DFT (PBEsol) predicts that Ba₂TiNbO₆ [P4/mmm, No. 123] (pressure: 10 GPa) has a lattice constant a of 3.962 Å, a c lattice constant of 7.906 Å, a ρ of 6.842 g/cm3, a mean nearest-neighbour distance of 2.128 Å, a shortest Ti nearest-neighbour distance of 1.963 Å and a longest Ti bond length in the first coordination shell of 1.981 Å. DFT (PBEsol) predicts that Li₈HfO₆ [R3̄, No. 148] (pressure: 9 GPa) has a lattice constant a of 5.303 Å, a c lattice constant of 15.00 Å, a ρ of 4.501 g/cm3, a mean nearest-neighbour distance of 1.873 Å, a shortest Li nearest-neighbour distance of 1.818 Å and a longest Li bond length in the first coordination shell of 2.538 Å. DFT (PBE) predicts that Y₃C₂I [P3̄m1, No. 164] has a lattice constant a of 3.735 Å, a c lattice constant of 10.44 Å, a ρ of 5.499 g/cm3 and a mean nearest-neighbour distance of 2.614 Å. DFT (PBE) gives ordered BeSe₀.₇₅S₀.₂₅ [P4̄3m, No. 215] (ε_biax = -1% in the (111) plane) a lattice constant a of 5.078 Å, a ρ of 3.868 g/cm3, a mean nearest-neighbour distance of 2.165 Å, a shortest S nearest-neighbour distance of 2.131 Å, a longest S bond length in the first coordination shell of 2.147 Å and an out-of-plane strain normal to (111) of 0.382 %. DFT (PBEsol) predicts that Ba₂SnTiO₆ [Amm2, No. 38] (-1.5% [010] uniaxial strain) has a lattice constant a of 8.097 Å, a lattice constant b of 5.704 Å, a c lattice constant of 5.823 Å, a ρ of 6.635 g/cm3, a mean nearest-neighbour distance of 2.121 Å and a shortest Ba nearest-neighbour distance of 2.806 Å. rev-vdW-DF2 predicts that CrPCl [P-6m2] (at 6 GPa) has a lattice constant a of 3.358 Å, a c lattice constant of 10.77 Å, a ρ of 3.739 g/cm3, a mean nearest-neighbour distance of 2.370 Å, a shortest P nearest-neighbour distance of 2.256 Å and a longest P bond length in the first coordination shell of 2.308 Å. DFT-LDA predicts that CuIn₂Al₃O₈ [Cm, No. 8] (ε_biax = -1.5% in the (001) plane) has a lattice constant a of 16.51 Å, a lattice constant b of 3.170 Å, a c lattice constant of 5.704 Å, a ρ of 5.614 g/cm3, a mean nearest-neighbour distance of 1.864 Å and a shortest O nearest-neighbour distance of 1.761 Å. DFT (PBE) predicts that kappa-phase Zr₉Mo₄Co has a lattice constant a of 8.802 Å and a c lattice constant of 8.409 Å. DFT (PBE) gives NbMo₇N₈ [P3m1, No. 156] (-2% [0001] uniaxial strain) a lattice constant a of 5.802 Å, a c lattice constant of 5.572 Å, a ρ of 8.961 g/cm3, a mean nearest-neighbour distance of 2.155 Å, a shortest Mo nearest-neighbour distance of 2.148 Å and a longest Mo bond length in the first coordination shell of 2.208 Å. DFT (PBE) gives Cr3Si [Pm-3n] a lattice constant a of 4.511 Å, a ρ of 6.661 g/cm3 and a mean nearest-neighbour distance of 2.322 Å. Experimentally, it has a = 4.55 Å (Cr3Si type (A15)) and a density of 6.4 g/cm³. DFT (PBE) predicts that CoAl5 [P2/m] (+1% biaxial strain in the (001) plane) has a lattice constant a of 4.808 Å, a lattice constant b of 2.867 Å, a c lattice constant of 6.462 Å, a ρ of 3.615 g/cm3, a mean nearest-neighbour distance of 2.607 Å and a shortest Co nearest-neighbour distance of 2.554 Å. DFT (PBE) predicts that InGa₂Al₃Sb₆ [P31m, No. 157] (-3.6% [0001] uniaxial strain) has a lattice constant a of 7.722 Å, a c lattice constant of 7.019 Å, a ρ of 4.883 g/cm3, a mean nearest-neighbour distance of 2.670 Å, a shortest In nearest-neighbour distance of 2.810 Å and a longest In bond length in the first coordination shell of 2.831 Å. DFT (PBE) predicts that ordered PbS₀.₅Se₀.₅ [R3̄m, No. 166] has a lattice constant a of 4.322 Å, a c lattice constant of 21.18 Å, a ρ of 7.639 g/cm3 and a mean nearest-neighbour distance of 3.038 Å. DFT (PBE) gives Ni₉Al₃C [P4/mmm, No. 123] a lattice constant a of 3.707 Å, a c lattice constant of 10.54 Å, a ρ of 7.125 g/cm3, a mean nearest-neighbour distance of 2.238 Å, a shortest Al nearest-neighbour distance of 2.468 Å and a longest Al bond length in the first coordination shell of 2.691 Å. rev-vdW-DF2 gives In₂Al₄N₅Sb [P3m1, No. 156] (pressure: 3 GPa) a lattice constant a of 3.176 Å, a c lattice constant of 19.31 Å, a ρ of 5.210 g/cm3, a mean nearest-neighbour distance of 2.013 Å, a shortest In nearest-neighbour distance of 2.060 Å and a longest In bond length in the first coordination shell of 2.252 Å. DFT (PBE) predicts that FePtPdNi [Pmmm, No. 47] (ε_biax = -1.2% in the (010) plane) has a lattice constant a of 3.623 Å, a lattice constant b of 3.898 Å, a c lattice constant of 3.825 Å, a ρ of 12.79 g/cm3, a mean nearest-neighbour distance of 2.634 Å and a shortest Pt nearest-neighbour distance of 2.634 Å. r2SCAN meta-GGA predicts that filled skutterudite LaOs₄Sb₁₂ (pressure: 6 GPa) has a lattice constant a of 9.216 Å, a ρ of 10.02 g/cm3, a mean nearest-neighbour distance of 2.652 Å, a shortest Os nearest-neighbour distance of 2.601 Å, a longest Os bond length in the first coordination shell of 2.601 Å and a relative volume change of -4.760 %. As measured, LaOs4Sb12 (Im-3) at ambient pressure has a = 9.308 Å. r2SCAN+D3(BJ) predicts that In7GaTe4Se4 [Pm] (+2% uniaxial strain along [100]) has a lattice constant a of 7.310 Å, a lattice constant b of 4.122 Å, a c lattice constant of 17.21 Å, a ρ of 5.443 g/cm3, a mean nearest-neighbour distance of 2.690 Å and a shortest Ga nearest-neighbour distance of 2.526 Å. DFT (PBEsol) gives Sc3Al2N5 [R-3m] a lattice constant a of 3.058 Å, a c lattice constant of 37.11 Å, a ρ of 4.291 g/cm3, a mean nearest-neighbour distance of 2.136 Å, a shortest Sc nearest-neighbour distance of 2.196 Å and a longest Sc bond length in the first coordination shell of 2.199 Å. DFT (PBE) gives Cr₃BC₂ [P6₃mc, No. 186] a lattice constant a of 3.378 Å and a c lattice constant of 11.55 Å. DFT (PBE) gives W₃MoGe₃Si₅ [Cm, No. 8] a lattice constant a of 8.021 Å, a lattice constant b of 4.626 Å, a c lattice constant of 9.263 Å, a ρ of 9.718 g/cm3, a mean nearest-neighbour distance of 2.625 Å and a lattice angle β of the conventional cell of 90.04 °. DFT (PBE) gives TiSi₂O₆ [C222, No. 21] (pressure: 3 GPa) a lattice constant a of 5.153 Å, a lattice constant b of 9.399 Å, a c lattice constant of 5.839 Å, a ρ of 2.349 g/cm3, a mean nearest-neighbour distance of 1.648 Å and a shortest O nearest-neighbour distance of 1.624 Å. r2SCAN meta-GGA predicts that HfTi₆N₇ [I4/mmm, No. 139] (ε_biax = -1% in the (001) plane) has a lattice constant a of 3.004 Å, a c lattice constant of 30.18 Å, a ρ of 6.874 g/cm3, a mean nearest-neighbour distance of 2.107 Å, a shortest Hf nearest-neighbour distance of 2.124 Å and a longest Hf bond length in the first coordination shell of 2.219 Å. DFT (PBE) gives Pb₂HfRuO₆ [P4mm, No. 99] (pressure: 10 GPa) a lattice constant a of 3.992 Å, a c lattice constant of 8.072 Å, a ρ of 10.20 g/cm3, a mean nearest-neighbour distance of 2.112 Å and an average distance from the Ru site to its 6 nearest neighbors of 1.989 Å.